Computed values

GaZn2Sc3 [P4/mmm, tetragonal] / PBEsol (remark: without LO-TO splitting) / maximum zone-center phonon frequency (no LO-TO splitting): 224 cm⁻¹
carborundum [P-6m2, hexagonal], [11-20] axis strained uniaxially by -0.5% / rev-vdW-DF2 (remark: without LO-TO splitting) / maximum zone-center phonon frequency (no LO-TO splitting): 1005 cm⁻¹ [experimental value: unstrained SiC (3-layer polytype, F-43m): highest zone-centre phonon = 795 cm⁻¹ (Raman)]
Ni2Y2GeSi [P-6m2, hexagonal] / HSE06 (remark: without LO-TO splitting) / maximum zone-center phonon frequency (no LO-TO splitting): 304 cm⁻¹
MnCuGdGe2 [I-4m2, tetragonal] / PBEsol (remark: without LO-TO splitting) / maximum zone-center phonon frequency (no LO-TO splitting): 268 cm⁻¹
AuCdAlTe3 [Cm] / r2SCAN (remark: without LO-TO splitting) / maximum zone-center phonon frequency (no LO-TO splitting): 322 cm⁻¹
manganese hexafluorozirconate [R-3, rhombohedral], fixed MnVF6 cell / PET-OMat-S (machine-learned potential) (remark: without LO-TO splitting) / maximum zone-center phonon frequency (no LO-TO splitting): 612 cm⁻¹
NaCsI2 [P4/nmm, tetragonal] / r²SCAN+D4 (remark: without LO-TO splitting) / maximum zone-center phonon frequency (no LO-TO splitting): 188 cm⁻¹
Ga2HfSc3C2 [P3m1, trigonal] / PBEsol (remark: without LO-TO splitting) / maximum zone-center phonon frequency (no LO-TO splitting): 551 cm⁻¹
ZrSSe [P21/m, monoclinic], -0.75% (100) biaxial strain / r²SCAN+D3(BJ) (remark: without LO-TO splitting) / maximum zone-center phonon frequency (no LO-TO splitting): 322 cm⁻¹
PdMoHf2 [Fm-3m, cubic] / r2SCAN (remark: without LO-TO splitting) / maximum zone-center phonon frequency (no LO-TO splitting): 195 cm⁻¹
TaAlRu4 [F-43m] / HISS (remark: without LO-TO splitting) / maximum zone-center phonon frequency (no LO-TO splitting): 352 cm⁻¹
Mg2BaSb2 [I4/mmm, tetragonal] / r2SCAN (remark: without LO-TO splitting) / maximum zone-center phonon frequency (no LO-TO splitting): 269 cm⁻¹